DFT-HSE06 predicts that PdCu2Sn4 (R-3m, no. 166) has a formation energy of -0.16 eV/atom.

SevenNet-l3i5 (machine-learned potential) predicts that thortveitite-type Y2Si2O7 has a volume of 13.4 Å³/atom. Experiment gives Y2Si2O7 (C2/m) a volume of 12.92 Å³/atom (280 K, diffraction).

SCAN gives CsLaTl2I6 (R3, no. 146) a calculated band gap of 3.41 eV.

LAK gives Sc2PBi (P6_3/mmc, no. 194) (under 1.5 GPa pressure) a calculated band gap of 0.00 eV.

DFT (LDA) predicts that YBiO2I2 (P4mm, no. 99) ((001) in-plane biaxial strain of +3%) has an energy relative to the unstrained cell of 16.99 meV/atom and a mean in-plane stress, positive in tension of 3.872 GPa.

DFT (LDA) gives Pb5Ge3Si2 (R3m, no. 160) (lattice fixed to that of Sn5Ge3Si2) (remark: doubtful) a density of states within about 0.2 eV of the Fermi level of 0.418 states/eV per atom.

DFT-r2SCAN predicts that InGa2N2As (Imm2, no. 44) ((001) in-plane biaxial strain of +1.5%) has a longest distance from As to its first shell of neighbours of 2.556 Å and a strain normal to the (001) plane of -1.979 %.

mBEEF predicts that BaHfRuAs2 (I-4m2, no. 119) (lattice fixed to that of BaTaRuAs2) has a calculated band gap of 0.00 eV.

DFT-HSE06 gives BaCa2Br6 (P-31m, no. 162) (-1.2% [0001] uniaxial strain) (remark: without LO-TO splitting) a highest zone-center phonon frequency of 203 cm-1.

optB88-vdW gives HfZrS3Te (P3m1, no. 156) a volume of 24.6 Å³/atom.

DFT-HSE06 predicts that hexagonal WC (P-6m2) (remark: without LO-TO splitting) has a highest zone-center phonon frequency of 645 cm-1.

DFT-PBEsol predicts that SrAu2 (Fd-3m) has a lowest optical phonon at the zone centre (negative if imaginary) of 55.76 cm⁻¹.

r2SCAN+rVV10 predicts that GaGeTe (C2/m, no. 12) has a volume of 27.7 Å³/atom.

DFT-HSE06 gives AlGa4NPAs3 (Cm, no. 8) a calculated band gap of 0.85 eV.

MACE-MPA-0 (machine-learned potential) gives Ba2TaO4 (I4/mmm, no. 139) (under 2 GPa pressure) (remark: without LO-TO splitting) a highest zone-center phonon frequency of 490 cm-1.

DFT-HSE06 gives PbTa2O6 (P4/mmm) (+1.5% uniaxial strain along [001]) a calculated smallest direct gap of 3.738 eV.